{"compound": "platinum", "space_group": "#63", "method": "MS2", "volume [Å³ per atom]": 15.0, "observed": "Pt (Fm-3m): volume = 15.08 Å³/atom (diffraction)"}
{"compound": "Ag₅Hf", "space_group": "#123", "method": "HSE", "volume [Å³ per atom]": 18.4}
{"compound": "GaIr₃YGd", "space_group": "#160", "method": "PET-OMat-S (machine-learned potential)", "volume [Å³ per atom]": 18.2}
{"compound": "Sn₃MgO₄", "space_group": "#38", "method": "r2SCAN+rVV10", "volume [Å³ per atom]": 17.1}
{"compound": "LaHBrI", "space_group": "#160", "method": "HSE06+D3", "volume [Å³ per atom]": 28.2}
{"compound": "ZrTiSi", "space_group": "P4/nmm", "method": "r2SCAN-L", "volume [Å³ per atom]": 17.6}
{"compound": "BiCsN", "space_group": "#12", "system": "(010)-plane biaxial strain: +1%", "method": "GGA-PBEsol", "volume [Å³ per atom]": 36.6}
{"compound": "AgCs₃Br₂", "space_group": "#139", "method": "MS0", "volume [Å³ per atom]": 51.5}